DD-r2SCANH with spin-orbit coupling run on β-silver iodide (P63mc, No. 186) finished: calculated band gap = 3.0 eV; vs experiment: band gap = 2.8 eV
r2SCAN+rVV10 run on InGa3Se4 (P63mc) finished: calculated least direct gap = 1.15 eV
DFT (r2SCAN) run on Cu2ZnGaSi2P3S3 (P31, No. 144), (11-20) surface plane (remark: may be polar) finished: surface energy = 0.8 J/m2
DFT (r2SCAN) run on Zr3TiO8 (I-42m, No. 121) (remark: without LO-TO splitting) finished: highest zone-center phonon frequency = 747 cm-1
DFT (r2SCAN) run on Na2NiF4 (Pbam) finished: bulk modulus = 64 GPa
HSE06+D3 run on rock-salt lead telluride finished: formation energy = -0.4 eV/atom; vs experiment: formation enthalpy = -73.2 kJ/mol (B1, 298 K)
r2SCAN+rVV10 run on Be4GeTe5 (P3m1, No. 156), temperature: 300 finished: lattice thermal conductivity in its best direction at 300 K by the Boltzmann equation in r2SCAN = 15.63 W/(m K), mean lattice thermal conductivity with one isotope of each element at 300 K by the Boltzmann equation in r2SCAN = 13.41 W/(m K), share of the heat-carrying phonons' scattering that is by four-phonon collisions at 300 K by the Boltzmann equation in r2SCAN = 12.4 %, free path beyond which half of the heat is carried at 300 K by the Boltzmann equation in r2SCAN = 47.6 nm, lattice thermal conductivity along a at 300 K by the Boltzmann equation in r2SCAN = 15.63 W/(m K), lattice thermal conductivity along b at 300 K by the Boltzmann equation in r2SCAN = 15.63 W/(m K)
PBEsol, for one domain at 0 K run on rhombohedral BaTiO3 (R3m) finished: size of the longitudinal piezoelectric coefficient d along c = 14.6 pC/N
DD-r2SCANH with spin-orbit coupling run on InAl4N5 (Cmc21) finished: excess of the least direct gap over the band gap by DD-r2SCANH = 0.00 eV
DFT (r2SCAN) run on ZnPt4S5 (I-4m2, No. 119), (105) surface plane (remark: may be polar) finished: surface energy = 0.9 J/m2
r2SCAN+rVV10 run on FrPbAt3 (R-3c, No. 167), (10-17) surface plane finished: surface energy = 0.2 J/m2
DFT (r2SCAN) run on Mn3Co4Ge (I4/mmm), (114) surface finished: work function = 4.4 eV
DFT (r2SCAN) run on wolframite-type indium niobate, (010) surface plane finished: ionization energy = 7.3 eV
DFT (r2SCAN) run on Sr3PbO4 (Fmm2, No. 42) finished: formation energy = -2.5 eV/atom
r2SCANh, of the electrons alone, at long wavelengths run on Na2AgAuS2 (C2/m) finished: birefringence = 0.399, refractive index = 2.257
hybrid DFT (HSE06) run on Si7Se12S2 (Ibam, No. 72) finished: calculated band gap = 3.3 eV
r2SCAN+rVV10 run on Be3PdTe4 (P-4m2, No. 115) finished: density = 5.71 g/cm³, energy above competing phases = 43 meV/atom
r2SCAN+U run on Gd2CuTiO6 (P21/c) finished: shear modulus = 80 GPa, Young's modulus = 207 GPa
DFT (r2SCAN) run on B2 FeCo (Pm-3m, No. 221) finished: volume = 11 Å³/atom; vs experiment: volume = 11.66 Å³/atom (diffraction)
DFT (r2SCAN) run on YOF (yttrium oxyfluoride) (P21/m, No. 11) finished: density = 4.87 g/cm³, energy above competing phases = 26 meV/atom, cohesive energy = 6.80 eV/atom; vs experiment: YOF (rhombohedral, R-3m): density = 5.23 g/cm³ (powder, X-ray density, X-ray diffraction)
r2SCAN+U run on TbFeO3 (R3c) finished: lowest optical vibration at Γ = 123 cm⁻¹
r2SCAN+U run on Na4Cu2O3 (Cmcm, No. 63) finished: bulk modulus = 60 GPa
optB86b-vdW run on Pb2SnC6N3H24I7Br2 (P1, No. 1) finished: density = 3.71 g/cm³, energy above competing phases = 48 meV/atom
DFT (r2SCAN) run on Li2Cu5Be6 (R-3m, No. 166), (0001) surface plane finished: work function = 3.0 eV